Calculated properties

Ga2AlP3 (I-4m2) | PET-OMAD-S (machine-learned potential) | Hill shear modulus: 43.74 GPa | Young's modulus E in the Hill approximation: 110.9 GPa | elastic tensor component C$_{11}$: 146.8 GPa | elastic tensor component C$_{12}$: 31.81 GPa | elastic tensor component C$_{13}$: 60.11 GPa | elastic tensor component C$_{33}$: 119.4 GPa
B2AsSb (P-4m2) | DFT (PBEsol) | Hill shear modulus: 102.9 GPa | Young's modulus E in the Hill approximation: 239.9 GPa | elastic tensor component C$_{11}$: 268.2 GPa | elastic tensor component C$_{12}$: 22.13 GPa | elastic tensor component C$_{13}$: 66.17 GPa
Ta-W compound TaW$_2$ (I4/mmm, No. 139), lattice parameters set to TaNi$_2$ values | DFT (PBEsol) | softest optical mode frequency at q = 0 (negative if unstable): 234.3 cm-1
TaIrCo2 (P4/mmm) | DFT (PBEsol) | length of lattice vector a: 3.723 angstrom | unit cell dimension c: 3.663 angstrom | mass density: 16.06 g cm⁻³ | mean nearest-neighbour distance: 2.611 angstrom
rock-salt CsF | DFT (PBEsol) | Hill shear modulus: 10.95 GPa | Young's modulus E in the Hill approximation: 28.80 GPa | elastic tensor component C$_{11}$: 50.36 GPa | elastic tensor component C$_{12}$: 13.88 GPa | elastic tensor component C$_{44}$: 7.68 GPa [lab value: shear modulus = 9.61 GPa (NaCl structure, polycrystal, 298 K, Voigt-Reuss-Hill average of single-crystal constants, from single-crystal elastic constants), Young's modulus = 25.41 GPa (NaCl structure, polycrystal, 298 K, Voigt-Reuss-Hill average of single-crystal constants, from single-crystal elastic constants), C11 = 44.06 GPa (NaCl structure), C12 = 13.8 GPa (NaCl structure), C44 = 7.58 GPa (rocksalt)]
B2 IrAl (Pm-3m) | RPBE | E$_{form}$: -0.94 eV per atom [lab value: formation enthalpy = -185 kJ/mol (give or take 0.018, by direct synthesis calorimetry)]
chalcopyrite NaPN$_2$ (I$\bar{4}$2d, No. 122) | r2SCAN meta-GGA | calculated minimum direct energy gap: 5.397 eV
Li3Au (Fm-3m) | DFT-LDA | density of electronic states g(E) within roughly 0.2 eV on either side of the Fermi level: 0.328 states/eV per atom | mean Fermi velocity ⟨v$_F$⟩: 7.231 10⁵ m/s
zinc magnesium nitride (ZnMg$_2$N$_2$) (P$\bar{3}$m1, No. 164) | MS2 | calculated minimum direct energy gap: 0.951 eV
GaAlAs2 (P3m1) | WC | calculated minimum direct energy gap: 0.621 eV
ordered Ta$_{0.5}$Nb$_{0.5}$Mo (P2/m, No. 10) | r2SCAN meta-GGA (remark: without LO-TO splitting) | highest-frequency Γ mode without LO–TO splitting: 240 cm-1
CdZnTe2 (P-4m2) | PET-OMAD-S (machine-learned potential) | mean atomic volume: 31.0 Å^3/atom